At the PET-OMat-S (machine-learned potential) level, Ga4PAs3 (space group P3m1) (at 6 GPa) shows a volume per atom of 21.3 Å^3/atom.
At the DFT (PBEsol) level, W4MoC5 (space group Cm) (at 20 GPa) shows a volume per atom of 9.8 Å^3/atom.
At the DFT (PBEsol) level, Al2Co3Mn3N2 (space group Pmmm) shows a volume per atom of 10.1 Å^3/atom.
According to r2SCAN meta-GGA, rock-salt SnSe (space group Fm-3m) has a volume per atom of 27.1 Å^3/atom. Experiment gives it a volume of 27.27 Å³/atom (diffraction).
At the DFT (PBE) level, La2MnSiO6 (space group P-1) (remark: not the ground state) shows a volume per atom of 11.9 Å^3/atom.
According to PET-OMat-S (machine-learned potential), vacancy-ordered double perovskite Cs2PtCl6 (space group Fm-3m) has a volume per atom of 32.9 Å^3/atom. Measurements on it find a volume of 29.35 Å³/atom (diffraction).
According to PET-MAD-S 1.6+D3(BJ) (machine-learned potential), SrF2 (space group Pmc2_1) has a volume per atom of 16.9 Å^3/atom. Experimentally, SrF2 (Fm-3m) has a volume of 15.54 Å³/atom (diffraction).
According to MACE-MPA-0 (machine-learned potential), In2GaAlS5O (space group Cm) has a volume per atom of 19.6 Å^3/atom.
According to DFT (PBEsol), MgCd3S2Se2 (space group Cmm2) has a volume per atom of 25.9 Å^3/atom.
At the DFT (PBEsol) level, BiInNi2 (space group Pmn2_1) (+2.4% uniaxial deformation along [010]) shows a volume per atom of 17.1 Å^3/atom.
At the DFT (PBE) level, ordered In0.5Ga0.5P (space group Pmn2_1) (under biaxial strain of -0.75% in the (001) plane) shows a volume per atom of 23.3 Å^3/atom.
At the DFT (PBEsol) level, WV3C4 (space group Pm-3m) shows a volume per atom of 9.2 Å^3/atom.
At the DFT (PBEsol) level, ZnMg2O3 (space group P-3m1) (under biaxial strain of +1.2% in the (0001) plane) shows a volume per atom of 9.6 Å^3/atom.
According to DFT (PBE), LaYScAlO6 (space group R3) (+2.4% biaxial strain in the (10-10) plane) has a volume per atom of 12.4 Å^3/atom.
According to PET-OMat-S (machine-learned potential), Al5Ta3 (space group Pmmm) (under biaxial strain of -1% in the (001) plane) has a volume per atom of 16.2 Å^3/atom.
According to SevenNet-l3i5 (machine-learned potential), TiZr2HfO8 (space group Amm2) has a volume per atom of 11.3 Å^3/atom.
According to DFT-LDA, ZrGeO4 (space group P-4m2) has a volume per atom of 10.2 Å^3/atom. Experimentally, ZrGeO4 (I41/a) has a volume of 10.41 Å³/atom (diffraction).
At the DFT (PBE) level, MgGeO3 (space group Cm) shows a volume per atom of 11.2 Å^3/atom. Experiment gives MgGeO3 (C2/c) a volume of 10.88 Å³/atom (293 K, diffraction).
According to r2SCAN meta-GGA, alpha-V2O5 (space group Pmmn) (-1.2% biaxial strain in the (001) plane) has a volume per atom of 12.6 Å^3/atom. When unstrained V2O5 (Pmmn) is measured, the volume is 12.80 Å³/atom (292 K, diffraction).
According to DFT (PBE), Hg3SeTe2 (space group P-3m1) has a volume per atom of 27.7 Å^3/atom.
At the PBE+D3(BJ) level, Sn2TiZrTe8 (space group P2/m) shows a volume per atom of 29.3 Å^3/atom.
At the PET-MAD-S 1.6+D3(BJ) (machine-learned potential) level, In5P4As (space group R3m) shows a volume per atom of 25.9 Å^3/atom.
At the DFT (PBEsol) level, Cd2SrAs2 (space group P-3m1) (under biaxial strain of -1.2% in the (0001) plane) shows a volume per atom of 24.7 Å^3/atom.
According to DFT (PBE), 2H-CuScO2 (space group P63/mmc) has a volume per atom of 13.0 Å^3/atom. Experimentally, it has a volume of 12.79 Å³/atom (300 K, diffraction).
At the r2SCAN meta-GGA level, VZrN2 (space group R-3m) (at 8 GPa) shows a volume per atom of 10.1 Å^3/atom.
According to PET-OMAD-S (machine-learned potential), delafossite CoPdO2 (under biaxial strain of +1% in the (0001) plane) has a volume per atom of 10.2 Å^3/atom.
According to PET-OMat-S (machine-learned potential), HfZr2CN2 (space group C2/m) (-0.5% biaxial strain in the (001) plane) has a volume per atom of 12.2 Å^3/atom.
At the r2SCAN meta-GGA level, MoP (space group P63/mmc) shows a volume per atom of 14.4 Å^3/atom. In experiments on MoP (P-6m2), the volume is 14.35 Å³/atom (diffraction).
According to PBE+D3(BJ), Pt3VSe8 (space group P-3m1) (-2% uniaxial deformation along [1-100]) has a volume per atom of 19.9 Å^3/atom.
According to CHGNet 0.3.0 (machine-learned potential), Al2InYAs4 (space group P4/mmm) has a volume per atom of 22.1 Å^3/atom.
According to PBE+U, Cr2Rb2Cs4O7 (space group P2_1/c) has a volume per atom of 23.4 Å^3/atom.
According to DFT-LDA, MgZnO2 (space group P3m1) (-1% biaxial strain in the (0001) plane) has a volume per atom of 11.5 Å^3/atom.